First-principles data

At the HISS level, Zr2MoAu (space group Fm-3m, #225) ((001) in-plane biaxial strain of +1%) shows a mean atomic volume of 19.1 Å³ per atom. According to GFN1-xTB (tight binding), Si5C3Ge2 (space group I-4m2, #119) ((001) in-plane biaxial strain of +1.6%) has a mean atomic volume of 15.4 Å³ per atom. At the PBEsol+D3(BJ) level, full-Heusler Ba2AuSb shows a mean atomic volume of 31.8 Å³ per atom. According to r2SCAN+SOC, VPt2 (space group I4/mmm, #139) has a mean atomic volume of 14.7 Å³ per atom. When VPt2 (Immm) is measured, the volume is 14.39 Å³/atom (diffraction). At the HISS level, MgCd2Zn2Te5 (space group I-4m2) shows a mean atomic volume of 31.9 Å³ per atom. At the BEEF-vdW level, LaAgGa2Al (space group Imm2, #44) shows a mean atomic volume of 21.4 Å³ per atom. At the MACE-MPA-0 (machine-learned potential) level, InFeB2O6 (space group R-3, #148) (+1% strain applied along the [11-20] axis) (remark: not the ground state) shows a mean atomic volume of 10.1 Å³ per atom. According to SevenNet-0+D3(BJ) (machine-learned potential), LiBSe2 (space group I-42d) (at 3 GPa) has a mean atomic volume of 16.4 Å³ per atom. At the DFT (LDA) level, 4H-germanium (space group P6_3/mmc, #194) (-1.6% strain applied along the [11-20] axis) shows a mean atomic volume of 22.4 Å³ per atom. Experimentally, unstrained Ge (Fd-3m) has a volume of 22.63 Å³/atom (diffraction). According to DFT (PBEsol), CaZn3Bi2N6 (space group P1, #1) has a mean atomic volume of 14.6 Å³ per atom. At the hybrid DFT (HSE06) level, Cs2Rb6Te3Se (space group Fmm2, #42) shows a mean atomic volume of 51.9 Å³ per atom. According to hybrid DFT (HSE06), K2NiF4-type calcium orthosilicate has a mean atomic volume of 10.6 Å³ per atom. Experiment gives Ca2SiO4 (P21/c) a volume of 12.32 Å³/atom (diffraction). According to PET-OMat-S (machine-learned potential), MgCd4S2Se3 (space group Imm2) (+1.5% biaxial strain in the (001) plane) has a mean atomic volume of 27.9 Å³ per atom. According to DFT (PBEsol), CuGeSb (space group P213) has a mean atomic volume of 19.1 Å³ per atom. At the DFT (PBEsol) level, TiTaWRu3 (space group P3m1, #156) shows a mean atomic volume of 14.8 Å³ per atom. At the hybrid DFT (HSE06) level, sodium yttrium oxide (space group P6_3/mmc, #194) (+2% strain applied along the [11-20] axis) shows a mean atomic volume of 14.2 Å³ per atom. Experiment gives unstrained NaYO2 (C2/c) a volume of 13.62 Å³/atom (diffraction). At the DFT (PBEsol) level, BaAgGa (space group P4/nmm, #129) shows a mean atomic volume of 27.4 Å³ per atom. At the PET-MAD-S 1.6+D3(BJ) (machine-learned potential) level, stannite Ag2CdGeSe4 shows a mean atomic volume of 25.9 Å³ per atom. According to mBEEF, zinc-blende gallium mononitride has a mean atomic volume of 11.4 Å³ per atom. When GaN (P63mc) is measured, the volume is 11.52 Å³/atom (diffraction). At the MACE-MPA-0 (machine-learned potential) level, SrYSi (space group P4/nmm, #129) shows a mean atomic volume of 29.8 Å³ per atom. At the vdW-DF3-opt1 level, HfPdSi (space group P-6m2) shows a mean atomic volume of 16.1 Å³ per atom. Measurements on HfPdSi (Pnma) find a volume of 16.05 Å³/atom (diffraction). According to r2SCAN+D3(BJ)-ATM, disilicon dinitride oxide (space group Cmc2_1, #36) ((100) in-plane biaxial strain of +1.6%) has a mean atomic volume of 12.1 Å³ per atom. When unstrained Si2N2O (Cmc21) is measured, the volume is 11.70 Å³/atom (diffraction). According to MACE-MPA-0 (machine-learned potential), Cd3SbBrCl2 (space group Pm, #6) has a mean atomic volume of 36.1 Å³ per atom. According to DFT (LDA), AuPt2Zn (space group I-4m2) has a mean atomic volume of 14.9 Å³ per atom.